Simulation summary

Q: What does SevenNet-l3i5 (machine-learned potential) give for Sc6O [P-31m]?
A: The average volume per atom is 20.3 A^3/atom.

Q: What does DFT (LDA) give for Ga3In2P4Sb [No. 44]?
A: The average volume per atom is 23.2 A^3/atom.

Q: What does hybrid DFT (HSE06) give for SiO2 [No. 40]?
A: The average volume per atom is 15.5 A^3/atom.
Experiment gives SiO2 (P3221) a volume of 13.03 Å³/atom (diffraction).

Q: What does SevenNet-l3i5 (machine-learned potential) give for Ba2ZnO3 [No. 71]?
A: The average volume per atom is 18.2 A^3/atom.
As measured, Ba2ZnO3 (C2/c) has a volume of 17.36 Å³/atom (diffraction).

Task: estimate the DFT (LDA) result for Ga2NAs [No. 156] (+1% biaxial strain in the (11-20) plane).
Answer: average volume per atom 16.6 A^3/atom

Task: estimate the PET-MAD-S 1.6 (machine-learned potential) result for Sc3Zn4Si2 [P-62m].
Answer: average volume per atom 16.4 A^3/atom

Task: estimate the DFT-PBEsol result for CuNiSn4 [No. 166].
Answer: average volume per atom 20.7 A^3/atom

Task: estimate the rVV10 result for ClF [No. 14].
Answer: average volume per atom 18.4 A^3/atom

Task: estimate the r2SCAN-L result for Tl2Se [No. 164].
Answer: average volume per atom 34.3 A^3/atom

Task: estimate the optB86b-vdW result for GaAl4PAs4 [No. 44] (at 6 GPa).
Answer: average volume per atom 21.1 A^3/atom

Task: estimate the GFN1-xTB (tight binding) result for Ga6P5As [No. 115].
Answer: average volume per atom 22.7 A^3/atom

Q: What does PET-OMat-S (machine-learned potential) give for LaNi [C2/m]?
A: The average volume per atom is 26.2 A^3/atom.

Q: What does DFT-PBEsol give for Ra2LaPO6 [No. 225]?
A: The average volume per atom is 14.1 A^3/atom.

Q: What does PET-OMat-S (machine-learned potential) give for GaAlP2 [C2/m]?
A: The average volume per atom is 21.2 A^3/atom.

Q: What does DFT (r2SCAN) give for TiSe [No. 221]?
A: The average volume per atom is 16.4 A^3/atom.
Experimentally, TiSe (P63/mmc) has a volume of 17.06 Å³/atom (diffraction).

Task: estimate the DFT-PBEsol result for NbAgAu3 [No. 8].
Answer: average volume per atom 16.9 A^3/atom

Task: estimate the PET-OMat-S (machine-learned potential) result for NaS [No. 64] (remark: doubtful: it relaxed to a cell whose proportions differ from the given one's by over 8%).
Answer: average volume per atom 23.8 A^3/atom
Experiment gives NaS (R-3m) a volume of 26.23 Å³/atom (diffraction).

Task: estimate the HSE12s+SOC result for CaLaPd2As2 [No. 164].
Answer: average volume per atom 21.8 A^3/atom

Q: What does r2SCAN+D3(BJ) give for CS2 [R-3c]?
A: The average volume per atom is 26.2 A^3/atom.

Task: estimate the SevenNet-l3i5+D3(BJ) (machine-learned potential) result for AgCd2InS4 [No. 121] (at 3 GPa).
Answer: average volume per atom 23.6 A^3/atom

Task: estimate the DFT (r2SCAN) result for MnGaSi [No. 139] (-2% biaxial strain in the (001) plane).
Answer: average volume per atom 12.9 A^3/atom

Task: estimate the DFT (r2SCAN) result for In5GaAs2P2Sb2 [C2].
Answer: average volume per atom 28.5 A^3/atom

Task: estimate the HSEsol result for AlB2-type TiB2 (+1.2% biaxial strain in the (10-10) plane).
Answer: average volume per atom 8.4 A^3/atom
As measured, unstrained TiB2 (P6/mmm) has a volume of 8.59 Å³/atom (diffraction).

Task: estimate the hybrid DFT (HSE06) result for YMgLa2 [Fm-3m].
Answer: average volume per atom 33.7 A^3/atom